Q: What does LDA give for tetragonal Ag₈Rh in I4/mmm?
A: The computed E_gap is 0.00 eV.

Q: What does MVS give for V3C2 in Cmcm?
A: The computed E_gap is 0.00 eV.

Task: estimate the r2SCAN-L result for monoclinic As₃Cs₂Mg₂P₃Zn₆ in C2 (remark: doubtful: it includes the strain energy of another functional's geometry).
Answer: enthalpy of formation -0.49 eV per atom

Q: What does r2SCAN+D4 give for a neutral vacancy on the Cs sublattice in cubic BiCl₆Cs₂Na in Fm3̄m (30-atom cell)?
A: The computed largest eigenvalue gap in the neighborhood of the Fermi level is 4.057 eV and the computed ε(lowest unoccupied) − ε(highest occupied) is 0.000 eV.
Experiment gives undoped BiCl6Cs2Na (Fm-3m) an optical gap of 3.1 eV (powder, diffuse reflectance).

Task: estimate the PBEsol result for monoclinic H₆SrTe in C2/m.
Answer: density ρ 2.237 g/cm3, average nearest-neighbor distance 1.991 Å, b-axis length 6.142 Å, unit cell dimension c 6.152 Å, β (conventional cell) 125.2 degrees and mean H NN distance 1.931 Å

Task: estimate the optB86b-vdW+U result for orthorhombic CuO₃Si in Pmma (remark: not the ground state).
Answer: maximum local spin moment 0.763 μB

Q: What does HSE12 give for a (010)-oriented surface of orthorhombic CaPtSi in Pnma (6.5 Å film) (remark: doubtful: it includes the strain energy of another functional's geometry)?
A: The γ_surf is 1.07 J m⁻².

Task: estimate the r2SCAN result for a (001)-oriented surface of orthorhombic BRh₆Zn₅ in Immm (18.4 Å film).
Answer: computed E_gap 0.00 eV

Task: estimate the PBEsol result for a (100)-oriented surface of tetragonal CoNi₂Pd in I4̄m2 (7.1 Å film).
Answer: density of states N(E) averaged over approximately EF ± 0.2 eV 1.498 states/eV per atom, spin polarisation in the vicinity of the Fermi level -77.30 % and maximum local spin moment 2.038 μB

Q: What does r2SCAN give for Pd incorporated on the Cu sublattice in L12 Au₃Cu (25% Pd)?
A: The density of states N(E) averaged over approximately EF ± 0.4 eV is 0.292 states/eV per atom.

Task: estimate the BLYP result for monoclinic Cu₂InPd₃ in C2/m.
Answer: density of states N(E) averaged over approximately EF ± 0.4 eV 0.284 states/eV per atom

Task: estimate the r2SCAN result for a (101̄0)-oriented surface of hexagonal Ca₃Ge₂In₃Rh in P6̄2m (12.7 Å film).
Answer: density of states N(E) averaged over approximately EF ± 0.2 eV 0.616 states/eV per atom